{"compound": "Sr₄HgAl₆O₁₄", "space_group": "P4₂/mnm, No. 136", "method": "r²SCAN", "bulk modulus [GPa]": 77}
{"compound": "Be₂Al₂CSe₂S", "space_group": "Pmm2, No. 25", "system": "temperature: 300", "method": "r²SCAN", "lattice thermal conductivity in its best direction at 300 K by the Boltzmann equation in r2SCAN [W/(m K)]": 62.15, "mean lattice thermal conductivity with one isotope of each element at 300 K by the Boltzmann equation in r2SCAN [W/(m K)]": 61.32, "share of the heat-carrying phonons' scattering that is by four-phonon collisions at 300 K by the Boltzmann equation in r2SCAN [%]": 4.3, "free path beyond which half of the heat is carried at 300 K by the Boltzmann equation in r2SCAN [nm]": 124.4, "lattice thermal conductivity along a at 300 K by the Boltzmann equation in r2SCAN [W/(m K)]": 62.15, "lattice thermal conductivity along b at 300 K by the Boltzmann equation in r2SCAN [W/(m K)]": 59.20}
{"compound": "ScHfCo₄", "space_group": "F4̄3m, No. 216", "method": "PBEsol, Reuss's bound at 300 K", "Reuss bulk modulus at 300 K by PBEsol [GPa]": 191.8}
{"compound": "BaSn₅S₆", "space_group": "Pmn2₁, No. 31", "system": "(110) facet", "method": "r2SCAN+rVV10", "surface energy [J/m²]": 0.54}
{"compound": "NbNCl", "space_group": "Pmmn, No. 59", "method": "r²SCAN", "formation energy [eV per atom]": -1.35}
{"compound": "gamma-glycine (aminoacetic acid)", "measured": "formation enthalpy = -528.6 kJ/mol (298.15 K, Active Thermochemical Tables evaluation)", "method": "r2SCAN+rVV10", "formation energy [eV per atom]": -0.64}
{"compound": "Na₂Ca₂N", "space_group": "P3̄m1, No. 164", "system": "(0001) facet", "method": "r2SCAN+rVV10", "surface energy [J/m²]": 0.59}
{"compound": "LiCaYPd2", "space_group": "Pnma", "method": "GGA-PBEsol", "density [g/cm³]": 5.35, "energy above competing phases [meV/atom]": 64, "states at Fermi level [per eV per atom]": 0.43}
{"compound": "BaGe₂PN₅", "space_group": "P2₁2₁2₁, No. 19", "method": "r2SCAN+rVV10", "density [g/cm³]": 5.35, "energy above competing phases [meV/atom]": 10, "cohesive energy [eV/atom]": 4.92}
{"compound": "InAlOCl", "space_group": "Pmmn", "method": "r²SCAN", "formation energy [eV per atom]": -1.89}
{"compound": "NaCd2AlTe4", "space_group": "Pmn21", "method": "r2SCAN+rVV10", "formation energy [eV per atom]": -0.64}
{"compound": "Mg₂OsTcO₆", "space_group": "R3, No. 146", "system": "double counting: following, bands: r2scan, kelvin: 600", "method": "r2SCAN+DMFT at 600 K", "resistivity's change with a tenth of the assumed scattering rate [%]": 29, "paramagnet's power factor at 600 K by DMFT [μW/(cm K²)]": 1.2, "paramagnet's electronic thermal conductivity at 600 K by DMFT [W/(m K)]": 5.0}